Simulation summary

At the r2SCAN+rVV10 level, K5CoO2Te in P4/mmm, #123 shows a largest atomic moment of 1.68 μB, a magnetisation of 0.00 T and a lead of parallel spins over the best other order of -5 meV per magnetic atom.

According to r2SCAN+U, Li2Mn3F8 in P-1, #2 (remark: the magnetic order is undecided) has a largest atomic moment of 4.22 μB, a magnetisation of 0.38 T and a lead of parallel spins over the best other order of -14 meV per magnetic atom.

According to r2SCAN+U+rVV10, CsFeO2 in I-42d, #122 has a largest atomic moment of 3.66 μB, a magnetisation of 0.00 T and a lead of parallel spins over the best other order of -348 meV per magnetic atom. Experimentally, CsFeO2 (Pbca) has an ordered moment of 3.9 μB (for Fe, neutron powder diffraction).

At the PBE level, VIr in Pmma, #51 shows a largest atomic moment of 0.34 μB, a magnetisation of 0.16 T, a size of the spin polarisation at Fermi level of 13 % and a lead of parallel spins over the best other order of 0.0 meV per magnetic atom.